Calculated properties

HfMnGe (P-62m); PET-OMat-S (machine-learned potential); atomic volume: 15.9 Å³/atom
ZrTiSn₂Te₈ (P2/m); PBE+D3(BJ); atomic volume: 29.3 Å³/atom
WMoN₂ (P3m1), -2% equibiaxial strain in (0001); PBE; atomic volume: 9.9 Å³/atom
TaAl₅ (R-3c), under uniaxial strain of +0.75% in the [0001] direction; LDA; atomic volume: 15.8 Å³/atom
InNiO₃ (P4mm); PBE (remark: not the ground state); atomic volume: 11.8 Å³/atom
Ru₄Pt₂NiAl₇ (P4mm), at a pressure of 4 GPa; PBEsol; atomic volume: 13.0 Å³/atom
NbTaO4 (Pmn21); r²SCAN; atomic volume: 11.8 Å³/atom
Mn₆IrNi (P4/mmm); PBEsol; atomic volume: 10.8 Å³/atom
defect chalcopyrite cadmium gallium telluride; MACE-MPA-0 (machine-learned potential); atomic volume: 33.8 Å³/atom; vs measured: volume = 31.32 Å³/atom (diffraction)
hexagonal boron nitride, +1.5% equibiaxial strain in (0001); r2SCAN+rVV10; atomic volume: 9.1 Å³/atom; vs measured: unstrained BN (P63/mmc): volume = 9.04 Å³/atom (diffraction)
wurtzite magnesium selenide (P6₃mc); PBE+D3(BJ); atomic volume: 26.4 Å³/atom
Mg₃N₂O₈ (P2₁/c), under uniaxial strain of -1% in the [001] direction; PBE; atomic volume: 10.9 Å³/atom
ZnMn₂Se₄ (Fd-3m); PBEsol; atomic volume: 21.2 Å³/atom
SnSiGe2O8 (P-1), +1% biaxial strain in the (001) plane; rigid-ion Morse (force field); atomic volume: 9.8 Å³/atom
SnGe2O6 (C2/c), -0.5% biaxial strain in the (001) plane; PET-MAD-S 1.6 (machine-learned potential); atomic volume: 13.1 Å³/atom
Mg7Ta (Fm-3m), +2% uniaxial strain along [001]; MACE-MPA-0 (machine-learned potential); atomic volume: 21.1 Å³/atom
GaAl₂As₃ (P3m1); r²SCAN; atomic volume: 22.9 Å³/atom
lead zirconate titanate 50/50 (Pb₂ZrTiO₆) (Pmm2), +0.5% equibiaxial strain in (001); MACE-MPA-0 (machine-learned potential); atomic volume: 14.7 Å³/atom
lutetium orthotantalate (LuTaO₄) (Cmmm); MACE-MPA-0+D3(BJ) (machine-learned potential); atomic volume: 12.8 Å³/atom; vs measured: LuTaO4 (P2/c): volume = 11.92 Å³/atom (diffraction)
Y₂ScInN₄ (Cm), under uniaxial strain of -1.5% in the [100] direction; PBE; atomic volume: 13.5 Å³/atom
Cd₄S₃Se (R3m), -1% equibiaxial strain in (0001); Stillinger-Weber (force field); atomic volume: 25.1 Å³/atom
Mg₃Pb₅S₇Se (R3m), +0.8% equibiaxial strain in (0001); PBEsol; atomic volume: 23.0 Å³/atom
SnGe₃ (P6₃mc), +1% equibiaxial strain in (0001); PBEsol; atomic volume: 26.1 Å³/atom
Pd₂B (I4/mcm); PBEsol; atomic volume: 11.5 Å³/atom; vs measured: Pd2B (Pnnm): volume = 12.47 Å³/atom (diffraction)
TiNbGe2Si2 (F222); PBE; atomic volume: 15.5 Å³/atom
elemental silicon (Si); PBE; atomic volume: 20.4 Å³/atom; vs measured: volume = 20.02 Å³/atom (300 K, diffraction)
MgPtAgGa (F-43m), at a pressure of 8 GPa; PET-OMAD-S (machine-learned potential); atomic volume: 15.0 Å³/atom
TaSbO₅ (Pm); PBE; atomic volume: 14.1 Å³/atom
Mo₄S₅Se₃ (Pm), +1.6% equibiaxial strain in (001); PBE+D3(BJ); atomic volume: 18.7 Å³/atom
elemental selenium (Se) (C2/m); PBE+D3(BJ); atomic volume: 22.1 Å³/atom; vs measured: Se (P21/c): volume = 29.81 Å³/atom (299 K, diffraction)
NiAs-type platinum monobismuthide (P6₃/mmc), at a pressure of 4.5 GPa; PET-OMAD-S (machine-learned potential); atomic volume: 21.8 Å³/atom; vs measured: PtBi (P63/mmc) at ambient pressure: volume = 22.13 Å³/atom (diffraction)
Al₆N₅Sb (Cm); PBE; atomic volume: 13.9 Å³/atom